{"compound": "Zr2N2S", "space_group": "P-3m1", "system": "+1% biaxial strain in the (0001) plane", "method": "PET-MAD-S 1.6 (machine-learned potential)", "volume [Å³ per atom]": 14.8, "experimental value": "unstrained Zr2N2S (P-3m1): volume = 14.43 Å³/atom (diffraction)"}